DFT results

Crystal  Space group  Case  Functional  Remark  Result  experiment
NaCu3OS  R3m  -  PBE+U+D3  -  electron band mass 1.54 mₑ  -
Sn4Ir3Fe  #146  -  DFT-r2SCAN  not the ground state  DOS(EF) 0.467 states/eV per atom; spin polarisation in the vicinity of the Fermi level -44.09 %; highest spin magnetic moment among all atomic sites 2.224 μ_B  -
NbKH3  #221  -  PET-OMAD-S (machine-learned potential)  -  lowest Γ-point phonon frequency excluding acoustic modes (imaginary reported as negative) 40.36 cm⁻¹  -
LaCsCl4  #166  under 3 GPa pressure  WC  -  lowest Γ-point phonon frequency excluding acoustic modes (imaginary reported as negative) 46.55 cm⁻¹  -
MoZr3N4  #65  -  DFT (LDA)  -  DOS within ~0.2 eV of EF 0.318 states/eV per atom  -
pyrite-type MgO2  -  biaxially strained by +1% in the (110) plane  HSE06@PBE  -  calculated band gap 6.50 eV  MgO2 (Pa-3): optical gap 4.41 eV (nanostructure, UV-Vis absorption)
WReS2Se2  #187  -  DFT (LDA)  -  net magnetic moment μ 0.00 μ_B/atom  -
NaN3  #12  under 4.5 GPa pressure  DFT-PBEsol  -  total (electronic + ionic) dielectric constant 4.4  NaN3 (R-3m) at ambient pressure: static permittivity 6.4
AlScSiO  #166  -  SevenNet-l3i5 (machine-learned potential)  -  cell volume per atom 16.0 Å³ per atom  -
FeCo3  P4/mmm  +2% biaxial strain in the (100) plane  PET-OMat-S (machine-learned potential)  -  energy relative to the unstrained structure 9.068 meV atom⁻¹; average in-plane stress (tensile positive) 6.424 GPa  -
FeNiCdZn  Pmm2  +2.4% biaxial strain in the (001) plane  DFT-PBE  -  maximum distance from Ni to its first-shell neighbors 2.882 Å; relative change in the (001) interplanar spacing -2.618 %  -
Pb3SSe2  #71  -  DFT-PBEsol  -  cell volume per atom 27.4 Å³ per atom  -
InPO4  #62  -2.4% uniaxial deformation along [010]  DFT-r2SCAN  -  maximum distance from In to its first-shell neighbors 2.268 Å; avg. transverse strain εT 0.623 %  -
NbP  #109  -  DFT-PBE  -  bulk modulus B 188 GPa  bulk modulus 207 GPa (synchrotron XRD in a diamond anvil cell)
FeTe  Cmme  +2.4% biaxial strain in the (001) plane, other dimensions held  rev-vdW-DF2  -  net magnetic moment μ 0.00 μ_B/atom  -
h-Al2Ti  -  +2.25% uniaxial deformation along [001]  WC  -  DOS within ~0.2 eV of EF 0.438 states/eV per atom  -